Simulation summary

Ta$_{2}$TiC$_{3}$ (#47), N$_\text{C}$ (site 2 of 4), x_N = 4.17%; r2SCAN+SOC; density of states within about 0.4 eV of the Fermi level 0.301 states/eV per atom
ordered PbSe$_{0.5}$Te$_{0.5}$(110) slab (#10), film thickness 11.5 Å; WC; ionization energy 4.54 eV
AgSCO$_{3}$F$_{3}$ (#148), two-dimensional crystal, 2L; r2SCAN+D3(BJ); mean distance to the nearest neighbour 1.517 Å; height between the outermost atoms 19.60 Å; mean spacing of the layers 11.04 Å
MgY$_{2}$Ni$_{9}$ (#160); DFT (PBEsol); bulk modulus 152 GPa
beta-USi$_{2}$(11$\bar{2}$0) slab (#191), film thickness 8.0 Å; DFT-LDA; net moment 0.52 μB/atom
TaFeB$_{4}$ (#191), neutral V$_\text{Ta}$, 24-atom cell, chemical potentials of the pure elements; DFT (PBEsol); defect formation energy 3.37 eV
sodalite-type Ca$_{4}$Al$_{6}$O$_{13}$, Sn$_\text{Al}$, on 1 of 12 sublattice sites; hybrid DFT (HSE06); lattice constant a 8.841 Å; mean distance from the doped site to its 4 nearest neighbours 2.057 Å; change in volume per atom 1.470 %
HfMnPd14 (P4/mmm), neutral Mn-on-Pd antisite (site 2 of 5), 32-atom cell, from the pure elements; DFT (PBEsol); defect formation energy -0.51 eV
MnCoNi6 (C2/m), neutral H interstitial, 32-atom cell, from the pure elements; DFT (PBEsol); defect formation energy -0.13 eV
Pt$_{2}$Cu$_{3}$Al$_{4}$ (#10), neutral B$_\text{i}$, supercell size: 36 atoms; DFT (r2SCAN); density of states within about 0.4 eV of the Fermi level 0.333 states/eV per atom
SbSeCl, sheet; hybrid DFT (HSE06); electron affinity 4.53 eV
Ba$_{4}$Mg$_{2}$RhCu (#187), neutral Mg$_\text{Cu}$, 32-atom cell, chemical potentials of the pure elements; r2SCAN+D3(BJ)+SOC (remark: doubtful: it includes the strain energy of another functional's geometry); defect formation energy 0.35 eV
Bi$_{2}$SbTe(10$\bar{1}$0) slab (#166), film thickness 6.6 Å; hybrid DFT (HSE06); calculated band gap 0.00 eV
Rh$_{4}$Ni (#87), neutral V$_\text{Rh}$, supercell size: 30 atoms; DFT (r2SCAN); mean outward shift of the defect site's first shell of neighbours -0.043 Å; largest shift of a host atom 0.072 Å
Ba2YTaO6 (I4/m); DFT (PBEsol); bulk modulus 146 GPa; vs experiment: Ba2YTaO6 (Fm-3m): bulk modulus 157 GPa (powder, synchrotron X-ray diffraction in a diamond anvil cell)
ZrO$_{2}$ (#137), Zn$_\text{Zr}$, on 1 of 8 sublattice sites; DFT (r2SCAN) (remark: doubtful: it includes the strain energy of another functional's geometry); substitution energy 11.04 eV
Ruddlesden-Popper Sr$_{2}$TiO$_{4}$, Ru$_\text{Ti}$, on 1 of 5 sublattice sites; r2SCANh; calculated gap between filled and empty levels 1.556 eV; net spin moment of the cell 2 μB; largest spin moment on one atom 1.486 μB
ordered LaSe$_{0.8}$S$_{0.2}$ (#139); DFT (PBEsol); energy of formation -2.07 eV/atom
Ti$_{5}$ZnGa$_{2}$(100) slab (#139), film thickness 7.9 Å; DFT (PBEsol); surface energy 1.89 J/m2
TaMn2Co3 (Cmmm), (010) surface, 6.2 Å film; DFT (r2SCAN); net moment 1.73 μB/atom
AuAgBiSe3 (P21/m), neutral Au-on-Bi antisite, 24-atom cell; DFT (r2SCAN); mean outward shift of the defect site's first shell of neighbours -0.167 Å; largest shift of a host atom 0.509 Å
WReSe$_{4}$ (#59), two-dimensional crystal, 3L; HSE06+D3(BJ); work function 4.28 eV
Rb$_{4}$Hg$_{2}$O (#12); DFT (r2SCAN); shortest distance between two atoms 2.697 Å
Ti3Fe3As2P (P-6); mBEEF; density of states within about 0.4 eV of the Fermi level 0.639 states/eV per atom; energy of mixing from TiFeP and TiFeAs in the P-62m structure -1.446 meV/atom